First-principles data

Formula & Symmetry & Case & Theory & Remark & Result & experiment \\
\hline
Cu1 O3 Si1 & Pmma, no. 51 & uniaxial strain ε = +3% along [010] & r2SCAN+D3(BJ) & not the ground state & unit cell dimension b 2.914 Å; calculated density 4.069 g/cm3; average nearest-neighbor distance 1.690 Å; shortest Si–neighbor distance in the first coordination shell 1.615 Å; longest Si bond length in the first coordination shell 1.678 Å; average lateral strain -0.787 % & Cu1 O3 Si1 (orthorhombic, CuGeO3 type, Pmma): a = 8.774, b = 2.833, c = 4.636 Å (powder, standard setting, X-ray diffraction, on the paper's own axes) \\
montroydite (HgO) & - & - & HSE06+D3 & - & unit cell dimension b 5.714 Å; cell parameter along the c axis 3.626 Å; calculated density 10.45 g/cm3 & a = 6.613, b = 5.521, c = 3.522 Å (diffraction, on the paper's own axes), density 11.14 g/cm³ (298 K) \\
Co4CuAgAl2 & Cmmm & +4.5% biaxial strain in the (001) plane & r2SCAN & doubtful: two programs disagree under PBEsol & unit cell dimension b 7.517 Å; shortest Al–neighbor distance in the first coordination shell 2.585 Å & - \\
Ge1 O2 & Ima2, no. 46 & uniaxial strain ε = -2% along [100] & r2SCAN & - & unit cell dimension b 8.526 Å; cell parameter along the c axis 5.108 Å; calculated density 2.990 g/cm3; average lateral strain 1.442 % & unstrained Ge1 O2 (amorphous): density 3.604 g/cm³ \\
O6 S1 Sb2 & C2/c, no. 15 & ε$_{biax}$ = -2.25% in the (010) plane & r2SCAN & doubtful: two programs disagree under PBEsol & unit cell dimension b 4.835 Å; cell parameter along the c axis 8.663 Å & - \\
ordered Sc$_{0.5}$Al$_{0.5}$N & Pmc2$_{1}$, no. 26 & uniaxial strain ε = +0.75% along [010] & PBEsol & doubtful & unit cell dimension b 6.147 Å; average lateral strain -0.513 % & - \\
monoclinic wolframite-type CuWO$_{4}$ & P2/c, no. 13 & - & HSE06 & not the ground state; doubtful: two programs disagree under PBEsol & unit cell dimension b 5.507 Å; cell parameter along the c axis 5.087 Å; shortest W–neighbor distance in the first coordination shell 1.764 Å; longest W bond length in the first coordination shell 2.136 Å & - \\
Au1 F6 N1 O2 & P2/m, no. 10 & - & r2SCAN+D3(BJ) & - & unit cell dimension b 5.519 Å; calculated density 4.590 g/cm3; interaxial angle β in the conventional cell 91.37 °; shortest Au–neighbor distance in the first coordination shell 1.907 Å; longest Au bond length in the first coordination shell 1.909 Å & - \\
silver hafnium fluoride Ag$_{3}$HfF$_{7}$ & Cm, no. 8 & - & r2SCAN & doubtful: two programs disagree under PBEsol & unit cell dimension b 7.586 Å & - \\
lithium vanadium fluoride LiVF$_{6}$ & C2/m, no. 12 & - & r2SCAN & - & unit cell dimension b 5.349 Å; calculated density 2.820 g/cm3; average nearest-neighbor distance 1.807 Å; interaxial angle β in the conventional cell 125.1 °; shortest V–neighbor distance in the first coordination shell 1.779 Å; longest V bond length in the first coordination shell 1.780 Å & - \\
gamma-TeO$_{2}$ & - & - & r2SCAN & - & unit cell dimension b 4.882 Å; cell parameter along the c axis 8.784 Å; calculated density 5.575 g/cm3; average nearest-neighbor distance 1.875 Å & b = 4.881 Å (single crystal, 296 K, single-crystal X-ray diffraction, on the paper's own axes); TeO2 (α (paratellurite), P41212): density 6 g/cm³ (single crystal) \\
Cl1 I1 Te1 & P1, no. 1 & - & r2SCAN+D3(BJ) & doubtful & unit cell dimension b 6.700 Å & - \\
Ga & Cmcm, no. 63 & - & PBEsol & doubtful & unit cell dimension b 7.949 Å & a = 2.9, b = 8.13, c = 3.17 Å (257 K, diffraction, on the paper's own axes) \\
cesium potassium bismuth oxide CsKBi$_{2}$O$_{4}$ & C2, no. 5 & - & r2SCAN & doubtful: two programs disagree under PBEsol & unit cell dimension b 8.913 Å & - \\
V-Al compound VAl & Cmmm, no. 65 & - & r2SCAN & - & unit cell dimension b 3.905 Å; cell parameter along the c axis 4.032 Å; calculated density 4.611 g/cm3; average nearest-neighbor distance 2.644 Å; shortest V–X distance (X any atom) 2.644 Å & - \\
CuMoO$_{4}$-III & - & ε$_{biax}$ = -4.5% in the (010) plane & r2SCAN & not the ground state & unit cell dimension b 5.062 Å; cell parameter along the c axis 5.611 Å; calculated density 5.851 g/cm3; average nearest-neighbor distance 1.814 Å; shortest Mo–neighbor distance in the first coordination shell 1.751 Å; longest Mo bond length in the first coordination shell 2.311 Å & CuMoO4 (P-1): a = 4.737, b = 4.872, c = 5.864 Å (crystal structure determination, on the paper's own axes) \\
F6 N1 O2 P1 & Cmmm, no. 65 & at 1 GPa & HSE06+D3 & doubtful: two programs disagree under rVV10 & unit cell dimension b 6.862 Å; volume change -4.843 % & - \\
F & Cmce & at 3 GPa & HSE06+D3 & doubtful: two programs disagree under rVV10 & unit cell dimension b 3.260 Å; volume change -20.44 % & - \\
Zr-Pt-Zn compound ZrPtZn & Cmcm, no. 63 & - & r2SCAN & doubtful: two programs disagree under PBEsol & unit cell dimension b 9.136 Å & - \\
Ba-Pt-Au compound Ba$_{2}$PtAu & Amm2, no. 38 & at 6 GPa & r2SCAN & doubtful: two programs disagree under PBEsol & unit cell dimension b 4.249 Å; longest Pt bond length in the first coordination shell 3.316 Å & - \\
β-WO$_{3}$ & Pbcn, no. 60 & uniaxial strain ε = -0.5% along [100] & HSE06 & doubtful: the cells may differ in a second way, such as a distortion that only some of them made, so their differences needn't come from the stated change & unit cell dimension b 7.741 Å; cell parameter along the c axis 7.611 Å; calculated density 6.941 g/cm3; shortest W–neighbor distance in the first coordination shell 1.758 Å; longest W bond length in the first coordination shell 2.128 Å & unstrained WO3 (orthorhombic, Pbcn): density 7160 kg/m³, or 7.16 g/cm³ (298 K) \\
CuAgO2 & Pmna & - & PBEsol & doubtful & unit cell dimension b 4.710 Å; cell parameter along the c axis 4.036 Å & - \\
Cd2Br3Cl3 & C2 & at 1.5 GPa & PBEsol & doubtful & unit cell dimension b 6.305 Å & - \\
La-Er-Ir-Al compound LaErIr$_{2}$Al & C2, no. 5 & - & PBEsol & - & unit cell dimension b 8.693 Å; cell parameter along the c axis 4.090 Å; calculated density 11.57 g/cm3; average nearest-neighbor distance 2.719 Å; mean Er–neighbor distance (15 nearest neighbors) 3.305 Å & - \\